{"formula": "scandium tantalum aluminum arsenide (ScTaAl2As2)", "sg": "F222", "xc": "PET-OMAD-S (machine-learned potential)", "bulk modulus B_0 [GPa]": 116}
{"formula": "rhombohedral potassium metaniobate", "sg": "R3m", "case": "+2% biaxial strain in the (0001) plane", "xc": "SCAN", "V/N [Å3/atom]": 13, "experimental value": "unstrained KNbO3 (P4mm): volume = 12.98 Å³/atom (diffraction)"}
{"formula": "Mg2C2O3Se3", "sg": "C2", "xc": "RPBE", "calculated smallest direct gap [eV]": 2.262}
{"formula": "CoWP", "sg": "Pnma", "case": "+3% uniaxial strain along [010], other dimensions held", "xc": "DFT-PBEsol", "mean density of states in a window of roughly ±0.4 eV centred on E_F [states/eV per atom]": 0.617, "longitudinal stress in uniaxial tension (+) or compression (−) [GPa]": 11.41}